First-principles data

Calculations on Heusler ScNi2Sn in Fm-3m with PET-OMat-S (machine-learned potential) yield a volume per atom of 15.3 Å3/atom. As measured, ScNi2Sn (Fm-3m) has a volume of 15.10 Å³/atom (diffraction). With PET-MAD-S 1.6 (machine-learned potential), we obtain for B$_{2}$AsSb in R3m (+0.8% biaxial strain in the (0001) plane) a volume per atom of 16.1 Å3/atom.